Calculations on orthorhombic Nd2Rh3Ge5 [Ibam, #72] with DFT-PBE yield a volume of 18.7 Å³/atom. Experiment gives Nd2Rh3Ge5 (C2/c) a volume of 18.14 Å³/atom (diffraction). Calculations on MnTcO3 [Pnma] with hybrid DFT (HSE06) yield a volume of 10.6 Å³/atom. With DFT-PBE, we obtain for Ta3WB3C [Cmcm] a volume of 11.1 Å³/atom. Calculations on monoclinic IrSbP [P21/c, #14] with DFT (r2SCAN) yield a volume of 18.6 Å³/atom. Calculations on tetragonal RaMn2Bi2 [I4/mmm, #139] with r2SCAN+rVV10 yield a volume of 30.4 Å³/atom. Calculations on trigonal Gd4MnFeCl2 [P3m1, #156] with DFT-PBE yield a volume of 27.3 Å³/atom. With DFT (r2SCAN), we obtain for monoclinic V3Cr2OsSi2 [C2, #5] a volume of 12.4 Å³/atom. With DFT (r2SCAN), we obtain for tetragonal Lu4HfTl3 [I4/mcm, #140] a volume of 25.2 Å³/atom.